With HSE06 hybrid DFT, we obtain for (SOF$_3$)(AsF$_6$) (space group Pnma, #62) a computed E$_g$ of 7.33 eV.
Calculations on MgBeSe2 (space group Pna21) with HSE06 hybrid DFT yield a computed E$_g$ of 4.12 eV.
With r2SCAN meta-GGA, we obtain for Hg-1212 (Ba$_2$CaCu$_2$HgO$_6$) a computed E$_g$ of 0.29 eV.
Calculations on MgVO$_3$ (space group Cmcm, #63) with HSE06 hybrid DFT yield a computed E$_g$ of 4.20 eV.
With LAK, we obtain for Cs$_2$Zn$_3$SiP$_4$ (space group C222, #21) a computed E$_g$ of 1.02 eV.
Calculations on NaInSi$_2$O$_6$ pyroxene with r2SCAN+rVV10 yield a computed E$_g$ of 4.52 eV.
With r2SCAN meta-GGA, we obtain for CuGaOS (space group P2$_1$/c, #14) a computed E$_g$ of 0.44 eV.
With r2SCAN meta-GGA, we obtain for TiGa$_2$ (space group I4$_1$/amd, #141) a computed E$_g$ of 0.00 eV.
In experiments on MgSiO3 (enstatite, Pbca), the band gap is 8.8 eV (300 K, normal-incidence specular reflectance). With GW (G₀W₀@r2SCAN), we obtain for bridgmanite (MgSiO$_3$) (space group Pnma, #62) a computed E$_g$ of 9.53 eV.
With HSE06 hybrid DFT, we obtain for monoclinic FeAsO$_4$ a computed E$_g$ of 4.15 eV.
Calculations on UO2F2 (space group R-3m) with r2SCAN meta-GGA yield a computed E$_g$ of 2.71 eV.
Calculations on CdAsP (space group I2$_1$2$_1$2$_1$, #24) with HSEsol yield a computed E$_g$ of 1.17 eV.
Calculations on Rb$_2$SbF$_5$ (space group Cmcm, #63) with HSE06 hybrid DFT yield a computed E$_g$ of 6.12 eV.
When CaFeOSe (Cmc21) is measured, the band gap is 2.11 eV (polar orthorhombic layered polymorph (Cmc21), powder, diffuse reflectance UV-visible spectroscopy). With HSE06 hybrid DFT, we obtain for CaFeOSe (space group Cmc2$_1$, #36) a computed E$_g$ of 3.03 eV.
With HSE06 hybrid DFT, we obtain for CuCd$_2$InS$_4$ (space group I-42m, #121) a computed E$_g$ of 1.46 eV.
With HSE06 hybrid DFT, we obtain for Sr$_2$HgP$_2$ (space group I4/mmm, #139) a computed E$_g$ of 0.90 eV.
Calculations on cubic ZrOS with r2SCAN meta-GGA yield a computed E$_g$ of 2.85 eV.
Calculations on AgCu$_3$V$_4$O$_{12}$ (space group Im-3, #204) with HSE06 hybrid DFT yield a computed E$_g$ of 1.00 eV.
With HSE06 hybrid DFT, we obtain for NaTcO$_4$ (space group P2$_1$/c, #14) a computed E$_g$ of 4.79 eV.
With r2SCAN+rVV10, we obtain for SnGeSe$_2$ (space group Pmc2$_1$, #26) a computed E$_g$ of 0.94 eV.
With DD-r2SCANH with spin-orbit coupling, we obtain for PbGa2O4 (space group Ama2) a computed E$_g$ of 5.64 eV.
Calculations on zinc blende MgS with HSE06 hybrid DFT yield a computed E$_g$ of 4.57 eV.
Calculations on Nb$_5$Ge$_4$ (space group Pnma, #62) with r2SCAN meta-GGA yield a computed E$_g$ of 0.00 eV.
With r2SCAN+rVV10, we obtain for Cu(IO3)2 (space group P21/m) a computed E$_g$ of 1.08 eV.
In experiments on Zn2(BO3)(OH) (P21), the band gap is 5.33 eV (powder, 295 K, diffuse reflectance). Calculations on Zn$_2$(BO$_3$)(OH) (space group P2$_1$, #4) with HSE06 hybrid DFT yield a computed E$_g$ of 5.05 eV.
Calculations on AgSbS (space group Pnma, #62) with HSE06 hybrid DFT yield a computed E$_g$ of 0.76 eV.
Calculations on Y$_2$OS$_2$ (space group C2/m, #12) with HSE06 hybrid DFT yield a computed E$_g$ of 3.03 eV.
As measured, Tl2O3 (Ia-3) has a band gap of 1.4 eV. With r2SCAN meta-GGA, we obtain for Tl2O3 (space group R-3c) a computed E$_g$ of 0.00 eV.
In experiments on Pd1.5Te2 (alloy), the band gap is 0 eV (a metal, no gap). With HSE06 with spin-orbit coupling, we obtain for Pd3Te4 (space group C2/m) a computed E$_g$ of 0.00 eV.
With HSE06 hybrid DFT, we obtain for Li5GaF8 (space group Cmmm) a computed E$_g$ of 9.34 eV.
Calculations on CuCr$_2$O$_4$ (space group I4$_1$/amd, #141) with HSE06+D3 yield a computed E$_g$ of 2.30 eV.
With HSE06 hybrid DFT, we obtain for K5SnAs3 (space group P21/c) a computed E$_g$ of 1.30 eV.